Computed values

1. BiCuOSe (bismuth copper selenium oxide) (P4/nmm, #129): r2SCAN+D3 single-crystal elastic constant C33 111 GPa, single-crystal elastic constant C44 32.1 GPa, single-crystal elastic constant C66 47.6 GPa
2. CrSi (chromium monosilicide) (P213, #198): HSE06 length of lattice vector a 4.661 Å [experiment: a = 4.629 Å (B20 (FeSi type), X-ray diffraction)]
3. Sb5O7I (P21/c, #14): AM05 (remark: it relaxed far from the starting structure) V/N 19.9 Å^3/atom [experiment: volume = 19.20 Å³/atom (diffraction)]
4. Na2Ti3O7 (disodium trititanate) (P21/m, #11): r2SCANh length of lattice vector a 8.534 Å, unit-cell parameter b 3.775 Å, unit cell dimension c 9.111 Å, angle β between lattice vectors a and c 101.73 °
5. zinc blende boron monoarsenide: vdW-DF3-opt2 bulk modulus B 134 GPa [experiment: bulk modulus = 148 GPa (zinc blende)]
6. bcc Fe (Im-3m): BLYP length of lattice vector a 2.873 Å [experiment: a = 2.87 Å (approximate)]
7. chalcopyrite copper thiogallate (I-42d, #122): LAK V/N 19.5 Å^3/atom [experiment: volume = 18.72 Å³/atom (diffraction)]
8. B20 PtAl (P213, #198): optB88-vdW formation energy -1.06 eV atom⁻¹ [experiment: formation enthalpy = -47.95 kcal/mol, or -1.04 eV/atom (298 K)]
9. EuMg2Sb2 (P-3m1, #164), on the r2SCAN+rVV10 structure: r2SCAN+rVV10 with independent particles and HSE06's gap, where absorption reaches 1 per μm (remark: by direct transitions alone, 0.72 eV above the indirect gap) computed optical gap 1.75 eV
10. CaV2O6 (calcium metavanadate) (C2/m, #12): r2SCAN+D3 electronic dielectric constant 3.88
11. CuAs2O4 (P42/mbc): HSE06 formation energy -1.09 eV atom⁻¹
12. perovskite lanthanum indium oxide: r2SCAN length of lattice vector a 5.950 Å, unit-cell parameter b 8.251 Å, unit cell dimension c 5.735 Å [experiment: a = 5.941, b = 8.219, c = 5.725 Å (orthorhombic perovskite, single crystal, Pnma setting, on the paper's own axes)]
13. perovskite praseodymium scandium oxide: LAK length of lattice vector a 5.850 Å, unit-cell parameter b 8.125 Å, unit cell dimension c 5.659 Å [experiment: a = 5.78, b = 8.025, c = 5.608 Å (diffraction, on the paper's own axes)]
14. helvite (Be3Mn4Si3O12S): rVV10 length of lattice vector a 8.306 Å [experiment: a = 8.29 Å (helvite, approximate, natural mineral)]
15. hexagonal ReB2 (P63/mmc): r2SCAN0 formation energy -0.52 eV atom⁻¹
16. Cs2ZnGe3Te8 (P212121, #19): HSE06 computed energy gap 1.33 eV [experiment: band gap = 1.07 eV (orthorhombic)]
17. D022 titanium trialuminide (I4/mmm, #139): MACE-MPA-0 (a learned potential that was trained on PBE), at its own relaxed structure and not DFT's V/N 15.6 Å^3/atom
18. LaCu2 (P6/mmm, #191): r2SCAN+rVV10 length of lattice vector a 4.283 Å, unit cell dimension c 3.831 Å [experiment: a = 4.346, c = 3.82 Å (300 K, powder X-ray diffraction)]
19. livingstonite (HgSb4S8): r2SCAN formation energy -0.28 eV atom⁻¹
20. alpha-MnAs (P63/mmc): r2SCAN atomisation energy per atom 3.50 eV atom⁻¹
21. CsCl-type YRh: PBE0 magnetic moment 0.00 μB per atom
22. chalcopyrite AgGaS2 (I-42d): RPBE (remark: without LO-TO splitting) highest-frequency Γ mode without LO–TO splitting 321 cm^-1 [experiment: highest zone-centre phonon = 368 cm⁻¹ (a transverse E mode)]
23. spinel zinc cobaltite: PBE+D3 (remark: without LO-TO splitting) highest-frequency Γ mode without LO–TO splitting 689 cm^-1 [experiment: ZnCo2O4 (Fd-3m): highest zone-centre phonon = 717.8 cm⁻¹ (film, resonance Raman)]
24. Bi2WO6 (bismuth tungsten oxide) (Pca21, #29): HSE06 computed energy gap 3.55 eV
25. BiCu3S3 (P212121, #19): LAK (remark: without LO-TO splitting) highest-frequency Γ mode without LO–TO splitting 332 cm^-1 [experiment: BiCu3S3 (P212121): highest zone-centre phonon = 331 cm⁻¹ (film, Raman)]
26. antifluorite Rb2S (Fm-3m): PET-OMATPES (a learned potential that was trained on r2SCAN), at its own relaxed structure and not DFT's formation energy -1.28 eV atom⁻¹ [experiment: formation enthalpy = -83.2 kcal/mol (298 K)]
27. Zr2InC MAX phase: vdW-DF-cx effective isotropic shear modulus μ 88.1 GPa, polycrystalline Young's modulus E 215 GPa, ν_iso 0.219, single-crystal elastic constant C11 264 GPa, single-crystal elastic constant C12 67.2 GPa, single-crystal elastic constant C13 64.4 GPa
28. W5B21 (P63/m, #176): PBE effective isotropic shear modulus μ 242 GPa, polycrystalline Young's modulus E 566 GPa, ν_iso 0.167
29. ZnMoO4 (zinc molybdenum oxide) (P-1, #2): PBE V/N 15.2 Å^3/atom [experiment: volume = 14.27 Å³/atom (diffraction)]
30. rock salt lead monosulfide: vdW-DF2 length of lattice vector a 6.178 Å [experiment: a = 5.94 Å (cubic)]
31. ThOTe (thorium oxide telluride) (P4/nmm, #129): r2SCANh (remark: it relaxed far from the starting structure) formation energy -2.96 eV atom⁻¹
32. Zn2Mo3O8 (P63mc, #186), on the r2SCAN+U structure: PBE0 computed energy gap 3.68 eV [experiment: band gap = 1.75 eV (polar hexagonal A2Mo3O8 (kamiokite type), single crystal, optical transmittance)]